* O2 Sb1 Ti3 in P-3m1, #164, at p = 12 GPa: SOGGA11 calculated band-gap energy 0.00 eV
* Fe6 Mn3 Ni4 Pd2 in P-1, #2: PBEsol (remark: doubtful) volume per atom 11.0 Å3/atom
* Al2 Ni1 Pt1 in P4/mmm, #123: LDA ΔE<sub>f</sub> -0.80 eV atom⁻¹
* Na1 Sc1 Te2 in R-3m, #166, lattice parameters set to NaLuTe<sub>2</sub> values: HSE06 calculated band-gap energy 1.72 eV; vs experimental value: unstrained Na1 Sc1 Te2 (R-3m): band gap 1.2 eV (powder, optical absorption)
* Zr4Rh4SbAs3 in P-43m: HSE06 electron effective mass m* 0.33 m₀
* Cr2 Fe1 O6 Sc1 in R3, #146: HSE06 (remark: not the ground state) maximum local spin moment 4.232 μB
* Nb1 S5 Te3 W3 in P3m1, #156, (0001)-plane biaxial strain: +3%: HSE06+D3(BJ) mean density of states in a window of roughly ±0.4 eV centred on E<sub>F</sub> 0.193 states/eV per atom
* Ag1 Ba1 Hf1 Na1 S4 in P-42c, #112: PBEsol volume per atom 24.9 Å3/atom
* Ba3SrPd4Te4 in C2, +1.5% biaxial strain in the (010) plane: r2SCAN longest Te bond length in the first coordination shell 2.731 angstrom, perpendicular strain ε<sub>⊥</sub> along the (010) normal -1.108 %
* Ga1 In2 N7 Sc4 in I4mm, #107: r2SCAN calculated minimum direct band gap 0.727 eV
* Hf1 O3 in Cmcm, #63, (010)-plane biaxial strain: +0.5%: rev-vdW-DF2 electron effective mass m* 1.02 m₀
* Ni7Si in Fm-3m, +1.2% uniaxial strain along [111]: SOGGA magnetization M 0.30 μB per atom
* C1 Hf3 N3 Nb1 in Amm2, #38, (001)-plane biaxial strain: -1%: PBEsol mean density of states in a window of roughly ±0.2 eV centred on E<sub>F</sub> 0.291 states/eV per atom, elastic strain energy 5.201 meV/atom, mean biaxial stress (tension positive) -7.403 GPa
* Co1 Nb15 in Cmmm, #65, under uniaxial strain of -1.6% in the [010] direction: r2SCAN calculated band-gap energy 0.00 eV
* Al1 Nb1 W6 in R-3m, #166: HSE06 (remark: without LO-TO splitting) highest Γ-point phonon frequency 317 1/cm
* Au1 Cu5 Ge2 Mg8 in C2/m, #12, at p = 8 GPa: r2SCAN longest Au bond length in the first coordination shell 2.697 angstrom, volume change -8.474 %